Simulation summary

[HSE06 hybrid DFT] hexagonal KSe (#194): calculated band gap = 1.9 eV
[DFT (PBEsol)] monoclinic Li2ZnSiS2Se2 (#5): calculated band gap = 2.2 eV
[MS1] orthorhombic Ti2W2C3 (#44): calculated band gap = 0.0 eV
[HSE06 hybrid DFT] monoclinic PbHgSn2Se4 (#12): calculated band gap = 0.0 eV
[DFT-LDA] rhombohedral CaSnO3 (#148), biaxially strained by -1% in the (0001) plane: calculated band gap = 3.2 eV [experimental value: unstrained CaSnO3 (R-3): band gap 4.4 eV (powder, optical absorption)]
[HSE06 hybrid DFT] cubic ordered CsSr0.5Ca0.5I3 (#225): calculated band gap = 4.7 eV
[HISS+SOC] rhombohedral ordered Sn0.375Si0.625 (#160): calculated band gap = 0.7 eV
[optB86b-vdW] rhombohedral Al3B2P3Sb2 (#160): calculated band gap = 0.0 eV
[HISS+SOC] monoclinic ordered In0.5Ga0.25Al0.25N (#6): calculated band gap = 2.4 eV
[HSE06 hybrid DFT] tetragonal SrLi2SiTe4 (#121): calculated band gap = 1.3 eV
[HISS] trigonal BaTa2O6 (#162), biaxially strained by +3% in the (11-20) plane: calculated band gap = 6.7 eV [experimental value: unstrained BaTa2O6 (orthorhombic): band gap 4.1 eV]
[r²SCANh] rhombohedral AlTe (#166): calculated band gap = 1.7 eV
[r2SCAN meta-GGA] tetragonal TiCu3 (#123): calculated band gap = 0.0 eV
[HSE06 hybrid DFT] monoclinic ScGe (#11): calculated band gap = 0.0 eV
[TASK] tetragonal Ga2AlN3 (#119), under uniaxial strain of +0.8% in the [110] direction: calculated band gap = 3.6 eV [experimental value: Ga2AlN3 (alloy, P63mc): band gap 4.09 eV (film, photoluminescence peak)]
[HSE12s] rhombohedral LiLa2NbO6 (#146): calculated band gap = 5.5 eV
[HSE06 hybrid DFT] Ca2HgF6 (Immm), +2.4% biaxial strain in the (001) plane: calculated band gap = 5.1 eV
[DFT (PBEsol)] rhombohedral CsNa2BiBr6 (#146), biaxially strained by +1.2% in the (0001) plane: calculated band gap = 3.5 eV
[PBEsol+SOC] trigonal B3P2Sb (#156), biaxially strained by -0.5% in the (0001) plane (remark: doubtful: the gap is so narrow that the bands may be crossed or inverted): calculated band gap = 0.1 eV
[WC] monoclinic Sr2Ta2O7 (#12): calculated band gap = 4.6 eV [experimental value: Sr2Ta2O7 (Cmcm): band gap 4.6 eV (powder)]
[r²SCAN+rVV10] trigonal LiInSb (#164): calculated band gap = 0.0 eV
[DSH] Tl2HSeBr (P21/m): calculated band gap = 2.7 eV
[HSE06 hybrid DFT] MgCdZn5Se7 (R3m): calculated band gap = 2.1 eV
[r2SCAN meta-GGA] tetragonal ordered Hf1.5Ti1.5Fe2Ni (#139): calculated band gap = 0.0 eV
[HSE06 hybrid DFT] orthorhombic Sr2Ag (#58): calculated band gap = 0.0 eV
[HISS] Sr2K2NiO2Te2 (I4/mmm) (remark: not the ground state): calculated band gap = 2.0 eV
[DFT-LDA] cubic ScNi5 (#216), biaxially strained by -0.8% in the (111) plane: calculated band gap = 0.0 eV
[r²SCAN+SOC] hexagonal ordered NbAs0.4P0.6 (#187): calculated band gap = 0.0 eV
[HSE06+D3(BJ)] Zr3S2Se4 (P-3m1), -2% biaxial strain in the (0001) plane: calculated band gap = 0.3 eV
[HSE06 hybrid DFT] hexagonal RhPd (#187): calculated band gap = 0.0 eV
[DFT (PBEsol)] monoclinic Hf3SnS8 (#3): calculated band gap = 0.2 eV
[evGW0@r²SCAN] chalcopyrite AgInTe2, biaxially strained by -2.4% in the (100) plane: calculated band gap = 0.9 eV [experimental value: unstrained AgInTe2 (I-42d): band gap 0.95 eV (300 K, thermal gap)]